Computed values

A sheet of SnSSe was studied in r²SCAN, where its calculated minimum vertical band gap equals 1.038 eV. Within PET-OMat-S (machine-learned potential), As2CuNiSr in I-4m2, no. 119 is found to have a V/N of 18.3 Å³/atom. In experiments on HgTe (F-43m) at ambient pressure, the volume is 34.01 Å³/atom (diffraction). rock-salt HgTe in Fm-3m (at 0.5 GPa) was studied in PET-MAD-S 1.6 (machine-learned potential), where its V/N equals 28.1 Å³/atom. Within GGA-PBEsol, Co7Rh3 in P3m1, no. 156 (-1% (0001) biaxial strain) is found to have a DOS within ~0.2 eV of E_F of 1.051 states/eV per atom, a spin polarisation near the Fermi level of -21.56 %, a largest on-site spin moment of 1.728 μ_B and an avg. in-plane stress (+ = tension) of -5.711 GPa.